DFT results

| formula | symmetry | method | remark | theoretical VBM–CBM gap [eV] | measured |
|---|---|---|---|---|---|
| Co2MnV3(PO4)6 | P1 | r2SCAN+U | - | 0.37 | - |
| La4TaN5 | I4 | hybrid DFT (HSE06) | - | 0.00 | - |
| monoclinic TmNbO<sub>4</sub> | - | hybrid DFT (HSE06) | 4f levels left out | 5.22 | - |
| Ba<sub>3</sub>PtSe<sub>2</sub> | Immm | hybrid DFT (HSE06) | - | 2.64 | - |
| InCrSeF<sub>2</sub> | P4/mmm | hybrid DFT (HSE06) | - | 0.00 | - |
| Pb<sub>2</sub>Bi<sub>2</sub>S<sub>5</sub> | P-3m1 | hybrid DFT (HSE06) | - | 1.27 | - |
| AlSbO<sub>3</sub> | R-3 | hybrid DFT (HSE06) | - | 3.83 | - |
| Ba4HfO6 | R-3c | hybrid DFT (HSE06) | - | 4.51 | - |
| Sc<sub>4</sub>SiTe<sub>3</sub> | P2/c | hybrid DFT (HSE06) | - | 0.00 | - |
| Fr<sub>2</sub>SnO<sub>3</sub> | Cmcm | hybrid DFT (HSE06) | - | 3.71 | - |
| Li<sub>5</sub>La<sub>5</sub>Si<sub>4</sub>N<sub>12</sub> | P-4b2 | hybrid DFT (HSE06) | - | 3.54 | - |
| ZrSeSBr2 | P-1 | hybrid DFT (HSE06) | - | 2.13 | - |
| PdPt4Se8 | R-3m | hybrid DFT (HSE06) | - | 0.00 | - |
| Sc4Ir2CuZn | R-3m | DFT (r2SCAN) | - | 0.00 | - |
| Ag<sub>3</sub>VSeS<sub>3</sub> | R3m | hybrid DFT (HSE06) | - | 1.69 | - |
| RaSrAm<sub>2</sub>O<sub>6</sub> | P2<sub>1</sub>/m | DFT (r2SCAN) | - | 0.65 | - |
| I<sub>2</sub>Cl | C2 | hybrid DFT (HSE06) | - | 2.26 | - |
| NaLi5F6 | C2/m | hybrid DFT (HSE06) | - | 10.75 | - |
| La<sub>2</sub>CuP<sub>2</sub>O | C2/m | hybrid DFT (HSE06) | - | 0.31 | - |
| Hf4NiP | P4/mcc | DFT (r2SCAN) | - | 0.00 | - |
| Cs<sub>2</sub>HgSnCl<sub>6</sub> | Fm-3m | r2SCAN+rVV10 | - | 0.69 | - |
| Ti<sub>6</sub>RuRh<sub>5</sub> | Immm | DFT (r2SCAN) | - | 0.00 | - |
| C<sub>12</sub>H<sub>26</sub>Cl<sub>2</sub>N<sub>6</sub>O<sub>12</sub>Pd | P-1 | hybrid DFT (HSE06) | - | 3.99 | - |
| C<sub>6</sub>H<sub>16</sub>Cl<sub>6</sub>N<sub>4</sub>O<sub>4</sub>Re | P-1 | hybrid DFT (HSE06) | - | 3.11 | - |
| La<sub>2</sub>Te | I4/mmm | hybrid DFT (HSE06) | - | 0.00 | - |
| K<sub>2</sub>Y<sub>2</sub>PaSe<sub>6</sub> | C2/m | hybrid DFT (HSE06) | - | 2.11 | - |
| Rb<sub>3</sub>AgMg<sub>2</sub>Cl<sub>8</sub> | P-3m1 | r2SCAN+rVV10 | - | 4.11 | - |
| Sr2ZnTiS5 | Cmc21 | DFT (r2SCAN) | - | 0.66 | - |
| LuYV<sub>2</sub>O<sub>8</sub> | I-4m2 | DFT (r2SCAN) | - | 3.33 | - |
| PuV4N4 | I4/m | DFT (r2SCAN) | - | 0.00 | - |
| MnAlGe | Pnma | hybrid DFT (HSE06) | - | 0.00 | MnAlGe (P4/nmm): band gap 0 eV (metallic, no gap) |
| Hf<sub>2</sub>Ni<sub>2</sub>Si<sub>3</sub> | Cmcm | hybrid DFT (HSE06) | - | 0.00 | - |